First-principles data

barium magnesium silicide (BaMgSi) [P4/nmm]
functional: DFT (r2SCAN)
bulk modulus: 36 GPa

SSeTl [C2]
functional: r2SCAN+rVV10
density: 6.15 g/cm³
energy above competing phases: 59 meV/atom
cohesive energy: 2.88 eV/atom

intermetallic MnGa$_2$ [P4/mmm]
functional: DFT (r2SCAN)
shear modulus: 46 GPa
Young's modulus: 115 GPa

titanium sulfide (Ti$_2$S$_3$) [C2/m]
functional: DFT (r2SCAN)
formation energy: -1.62 eV per atom

intermetallic La$_3$RuIn [P6$_3$/mmc]
functional: DFT (r2SCAN)
net magnetic moment: 0.00 μB per atom

samarium tungsten nitride (Sm$_2$WN$_4$) [Fddd], (110) slab
functional: DFT (r2SCAN)
surface energy: 1.17 J/m²

HgPt3O6 [Cmmm]
functional: DFT (r2SCAN)
net magnetic moment: 0.00 μB per atom

zirconium titanium zinc nitride (ZrTiZnN) [Cmcm]
functional: DFT (r2SCAN)
bulk modulus: 162 GPa

Bi$_3$O$_7$Sb [P$\bar{1}$]
functional: hybrid DFT (HSE06)
computed least direct gap: 3.54 eV
computed band gap with spin-orbit coupling: 3.21 eV
expt.: band gap 2.71 eV (powder, UV-vis diffuse reflectance)

FeRh3Al4 [P4/mmm]
functional: DFT (r2SCAN)
shear modulus: 111 GPa
Young's modulus: 279 GPa

CdCN2 [R-3m]
functional: AFQMC on cohesion (with the RPA's size correction)
cohesive energy by AFQMC: 4.52 eV per atom
share of the cohesive energy that comes from correlation: 43.8 %

intermetallic LiMgNiIn [F$\bar{4}$3m]
functional: DFT (r2SCAN)
net magnetic moment: 0.00 μB per atom

intermetallic HfVW [Cmcm]
functional: DFT (r2SCAN)
shear modulus: 51 GPa
Young's modulus: 140 GPa

FeCo2Sn3 [Pmma], (212) surface
functional: DFT (r2SCAN)
work function: 4.43 eV

NbGaGe [Fdd2], (113) surface
functional: DFT (r2SCAN)
surface energy: 1.74 J/m²

AlCdSbTe [R3m]
functional: r2SCAN+rVV10
formation energy: -0.36 eV per atom